First-principles data

PBEsol run on GaAl₂B₂N₅ (R3m) finished: density ρ = 4.050 g/cm^3, average nearest-neighbor distance = 1.696 angstrom, a = 2.917 angstrom, unit cell dimension c = 35.95 angstrom, avg. NN distance at the Ga site (4 neighbors) = 1.887 angstrom
PBE run on rutile titania finished: density ρ = 4.145 g/cm^3, average nearest-neighbor distance = 1.959 angstrom, a = 4.646 angstrom, unit cell dimension c = 2.965 angstrom, avg. NN distance at the Ti site (6 neighbors) = 1.974 angstrom; vs expt.: density 4.26 g/cm³ (rutile, white pigment), a = 4.589, c = 2.956 Å (rutile, powder, XRD Rietveld)
PBE run on Co3ZnN (Pm-3m) finished: density ρ = 8.112 g/cm^3, average nearest-neighbor distance = 2.027 angstrom, a = 3.743 angstrom, avg. NN distance at the Co site (2 neighbors) = 1.872 angstrom; vs expt.: a = 3.764 Å
PBE run on BiSbO4 (I41/a) finished: density ρ = 7.763 g/cm^3, average nearest-neighbor distance = 2.014 angstrom, a = 5.391 angstrom, unit cell dimension c = 11.62 angstrom, avg. NN distance at the Sb site (4 neighbors) = 1.931 angstrom
PBEsol run on Ni₂AgSn (Fm-3m) finished: density ρ = 10.14 g/cm^3, average nearest-neighbor distance = 2.635 angstrom, a = 6.086 angstrom, avg. NN distance at the Ag site (8 neighbors) = 2.635 angstrom
PBE run on Zr₂CN (R-3m) finished: density ρ = 6.856 g/cm^3, average nearest-neighbor distance = 2.324 angstrom, a = 3.291 angstrom, unit cell dimension c = 16.15 angstrom, avg. NN distance at the Zr site (6 neighbors) = 2.328 angstrom
PBE run on Be₄MnZn (F-43m) finished: density ρ = 4.547 g/cm^3, average nearest-neighbor distance = 2.266 angstrom, a = 6.113 angstrom, avg. NN distance at the Mn site (16 neighbors) = 2.560 angstrom
PBEsol run on Ga₄SiO₈ (C2/m) finished: density ρ = 5.268 g/cm^3, average nearest-neighbor distance = 1.825 angstrom, a = 12.32 angstrom, b lattice parameter = 2.953 angstrom, unit cell dimension c = 9.322 angstrom, angle between the a and c axes of the conventional cell = 126.0 °
PBE run on La₂SbF₂Cl (P4mm) finished: density ρ = 5.789 g/cm^3, average nearest-neighbor distance = 2.754 angstrom, a = 4.368 angstrom, unit cell dimension c = 7.112 angstrom, avg. NN distance at the Sb site (5 neighbors) = 3.213 angstrom
rev-vdW-DF2 run on MoTiTe4 (P-3m1) finished: density ρ = 6.971 g/cm^3, average nearest-neighbor distance = 2.758 angstrom, a = 3.656 angstrom, unit cell dimension c = 13.46 angstrom, avg. NN distance at the Mo site (6 neighbors) = 2.763 angstrom
PBE run on La2YTiO6 (P3m1) finished: density ρ = 6.003 g/cm^3, average nearest-neighbor distance = 2.276 angstrom, a = 3.795 angstrom, unit cell dimension c = 11.32 angstrom, avg. NN distance at the Ti site (4 neighbors) = 2.160 angstrom
PBE+D3(BJ) run on V₄S₃Se₂Te₃ (P3m1) finished: density ρ = 5.939 g/cm^3, average nearest-neighbor distance = 2.494 angstrom, a = 3.298 angstrom, unit cell dimension c = 24.96 angstrom, avg. NN distance at the V site (6 neighbors) = 2.510 angstrom